crystal, symmetry, case, lab value, functional, remark, calculated E_g^dir [eV]
orthorhombic ordered HgSe0.5Te0.5, Pmc21, "(110)-oriented surface, 3.9 Å thick", -, HSEsol, -, 1.562
WMoO6, Pmc21, -, -, HSE06@PBE, -, 3.979
rhombohedral Tl3AsSe3, R3m, -, band gap 1.3 eV, WC, -, 0.309
tetragonal NbN, I41md, "(110)-oriented surface, 7.1 Å thick", -, HSE06@PBE, -, 0.426
orthorhombic Cd2Hg2ZnS5, Imm2, "(100)-oriented surface, 4.1 Å thick", -, rSCAN, -, 1.947
rhombohedral AgGaSbCl, R3m, -, -, HSE06+D3(BJ), -, 1.223
tetragonal MgTaNbO6, P-421m, "(100)-oriented surface, 7.1 Å thick", -, PBEsol, -, 2.811
cubic SnS2, Fd-3m, "(001)-oriented surface, 5.3 Å thick", bulk SnS2 (P-3m1): smallest direct gap 2.88 eV (optical measurement), HSE06@PBE, -, 2.232
rhombohedral BiSb, R3m, "(11-20)-oriented surface, 6.7 Å thick", -, HSEsol, "doubtful: the step to a band edge, which was taken from another method's bands, may not hold here", 0.577
trigonal Li2FCl, P3m1, "(11-20)-oriented surface, 10.7 Å thick", -, r2SCAN, -, 6.331
tetragonal ordered Hf0.5Zr0.5O2, I-4m2, "(100)-oriented surface, 8.0 Å thick", -, HSE06@PBE, -, 6.253
rhombohedral K4ZnAs2, R-3m, "(11-20)-oriented surface, 11.4 Å thick", -, PBEsol+D3(BJ), -, 0.633
KF, Fm-3m, "(110) surface, 15.0 Å film", "bulk KF (rocksalt, Fm-3m): band gap 10.7 eV", HSE06@PBE, -, 6.669
orthorhombic PdSeS, Pca21, "(100)-oriented surface, 5.8 Å thick", "bulk PdSeS (alloy, Pbca): band gap 0.65 eV", PBE, -, 0.956
wurtzite AlN, -, "(11-20)-oriented surface, 4.7 Å thick", bulk AlN (P63mc): band gap 6.28 eV, r²SCAN+D4, -, 2.590
wurtzite HgTe, P63mc, "(11-20) surface, 6.9 Å film", bulk HgTe (F-43m): band gap 0.0 eV (300 K), HSE06, -, 1.800
hexagonal GaTe, P63/mmc, "sheet, 1 layer", "GaTe (P63/mmc): smallest direct gap 1.45 eV (film, optical transmission)", HSE06@PBE, -, 2.519
trigonal PtPBr, P3m1, "atomically thin sheet, 3 monolayers", -, rSCAN, -, 1.583
cubic MgO, Fm-3m, "(001)-oriented surface, 6.2 Å thick", "bulk MgO (magnesia, Fm-3m): band gap 7.8 eV", PBE, -, 3.593
orthorhombic Li2TaNbO6, Amm2, "(010)-oriented surface, 6.6 Å thick", -, HSE06@PBE, -, 5.974
PbSnSTe, R3m, "(11-20) surface, 6.5 Å film", -, HSE06, -, 0.852
2H-CuInO2, P63/mmc, "(11-20)-oriented surface, 5.0 Å thick", -, r²SCAN+rVV10, -, 0.479
monoclinic ordered MgSe0.25Te0.75, Cm, "(010)-oriented surface, 9.0 Å thick", -, PBE, -, 2.542
beta-Sn3N4, P63/m, "(0001)-oriented surface, 5.2 Å thick", "bulk Sn3N4 (γ, spinel, Fd-3m): band gap 1.55 eV", PBEsol, doubtful: the gap is so narrow that the bands may be crossed or inverted, 0.220
rock salt LuN, -, "(001)-oriented surface, 11.7 Å thick", bulk LuN (Fm-3m): smallest direct gap 1.55 eV (optical absorption edge), PBEsol, doubtful: the gap is so narrow that the bands may be crossed or inverted, 0.080
monoclinic SnGeS2Se2, Pm, "atomically thin sheet, 3 monolayers", -, r²SCAN+rVV10, -, 0.420
hexagonal Mg2PCl, P-6m2, "(11-20)-oriented surface, 6.7 Å thick", -, PBE, -, 1.753
monoclinic ordered Sc0.6Al0.4N, C2/m, -, -, AM05, -, 1.350
WZ InP, -, -, "InP (P63mc): band gap 1.42 eV (nanostructure, 300 K, photoluminescence)", HSE06@PBE, -, 1.569
orthorhombic GeS, Pnma, -, "smallest direct gap 1.59 eV (single crystal, 295 K, photoreflectance)", HSE06@PBE, -, 2.015
monoclinic ordered Ga0.5Al0.5N, Cm, "(010)-oriented surface, 4.8 Å thick", -, revPBE+D3, -, 1.672
orthorhombic La4N2Se3, Pnnm, "(100)-oriented surface, 10.8 Å thick", -, HSEsol, -, 1.638